Computed values

Compound, Space group, Case, Functional, Remark, Result, experiment
tetragonal ordered TiPdNiIn0.5Al0.5, P-4m2, "point defect Li_{Pd}, 1 in every 8 substituted", DFT-r2SCAN, -, density of states N(E) averaged over approximately EF ± 0.4 eV 0.699 states/eV per atom, -
hexagonal Co2 Ni1 Pd1, P-6m2, "(11-20)-oriented surface, d_slab = 7.7 Å", vdW-DF2, doubtful: it includes the strain energy of another functional's geometry, surface energy per unit area 1.36 J/m², -
orthorhombic Ca2 Pb1, Pnma, "(100)-oriented surface, d_slab = 11.0 Å", DFT-HSE06, -, "calculated direct gap Eg,dir 0.909 eV", bulk Ca2 Pb1 (Pnma): band gap = 0.46 eV (temperature dependence of resistivity)
Cs2IrOCl5, Cmcm, "(001) surface, 8.6 Å film", DFT-PBEsol, -, largest local magnetic moment (spin contribution) 0.755 μB, -
monoclinic O3 Sn1 Ti1, P21/m, -, DFT-PBEsol, -, mean atomic volume 14.2 Å³/atom, -
PdCoO2 delafossite, -, "point defect Cd_{Co}, 1 in every 7 substituted", DFT-r2SCAN, -, "lattice constant a 2.892 Å; length of lattice vector c 17.85 Å; doped-site bond distance d_avg, averaged over the 6 nearest neighbours 2.167 Å; ΔV/V (per-atom volumes) 5.019 %", -
Ti2NiAl, I4/mmm, "(100) surface, 4.1 Å film", HSEsol, doubtful: it includes the strain energy of another functional's geometry, surface energy per unit area 1.97 J/m², -
rhombohedral Al2 Au4 Ca1 Sc1, R-3m, "neutral point defect V_{Au} (10-fold site), 32-atom supercell, referenced to the pure elements", MACE-MPA-0 (machine-learned potential), -, formation energy E_f 0.88 eV, -